[vdW-DF-cx] beta-SnSe [Cmcm]: enthalpy of formation = -0.4 eV per atom [measured: formation enthalpy -94.5 kJ/mol (β, 298 K)]
[r2SCAN] VSiAs [P4/nmm]: enthalpy of formation = -0.5 eV per atom
[r2SCAN] ZnPaSbO6 [P312]: enthalpy of formation = -2.5 eV per atom
[r2SCAN] SrGaAsO [P63mc]: enthalpy of formation = -1.8 eV per atom
[r2SCAN] La3As2Te [P-3m1]: enthalpy of formation = -1.9 eV per atom
[r²SCAN+rVV10] TmAg2AsS4 [P2]: enthalpy of formation = -0.8 eV per atom
[r2SCAN] CaPdP [P63/mmc]: enthalpy of formation = -1.1 eV per atom
[r²SCANh] La3InAl2H18 [P-3]: enthalpy of formation = -0.4 eV per atom
[r2SCAN] KCrHfS4 [P2/m]: enthalpy of formation = -1.6 eV per atom
[r2SCAN] Rh3BeZnSi [P3m1]: enthalpy of formation = -0.7 eV per atom
[r2SCAN] BaFe2Al6Si3 [P6/mmm]: enthalpy of formation = -0.3 eV per atom
[r²SCAN+rVV10] LuCoC2 [Amm2]: enthalpy of formation = -0.4 eV per atom
[r²SCAN+rVV10] KCuS [P4/nmm]: enthalpy of formation = -0.8 eV per atom
[HSE06] In2O [P-3m1]: enthalpy of formation = -0.6 eV per atom
[r²SCAN+D4] CdUO4 [R-3m]: enthalpy of formation = -2.7 eV per atom
[HSE06] defect chalcopyrite HgAl2Se4: enthalpy of formation = -0.8 eV per atom
[r2SCAN] Zn2GaO2(BO3) [Pbam]: enthalpy of formation = -2.0 eV per atom
[r2SCAN] KCu2Ge [R-3m]: enthalpy of formation = -0.1 eV per atom
[r2SCAN] ScAu2 [I4/mmm]: enthalpy of formation = -0.9 eV per atom [measured: formation enthalpy -250.2 kJ/mol (high-temperature direct synthesis calorimetry)]
[r2SCAN] Nb2PtAl [Fm-3m]: enthalpy of formation = -0.2 eV per atom
[optB86b-vdW] Tl2PbInCl5 [C2]: enthalpy of formation = -1.1 eV per atom
[r2SCAN] Tl2Te2Se [Pnma]: enthalpy of formation = -0.3 eV per atom
[PBE] Li8OF3 [R-3m]: enthalpy of formation = -1.9 eV per atom
[r2SCAN] KLiO [Cmce]: enthalpy of formation = -1.4 eV per atom
[r2SCAN] NaGaCr2O8 [C2/m]: enthalpy of formation = -1.9 eV per atom
[r²SCAN+rVV10] BeCN2 [Pc]: enthalpy of formation = -0.6 eV per atom
[r2SCAN] TcAlGe [P4/nmm]: enthalpy of formation = -0.4 eV per atom
[r2SCAN] Cd2Re2O9 [P1]: enthalpy of formation = -1.6 eV per atom
[r2SCAN] NaLi2PH2 [Pmc21]: enthalpy of formation = -0.4 eV per atom
[PBEsol] YAl2 [P63/mmc]: enthalpy of formation = -0.5 eV per atom [measured: YAl2 (Fd-3m): formation enthalpy -151 kJ/mol (298 K)]
[r2SCAN] Li5TaSi2O9 [P4mm]: enthalpy of formation = -2.7 eV per atom
[r2SCAN] LiCdGa4 [P-6m2]: enthalpy of formation = -0.1 eV per atom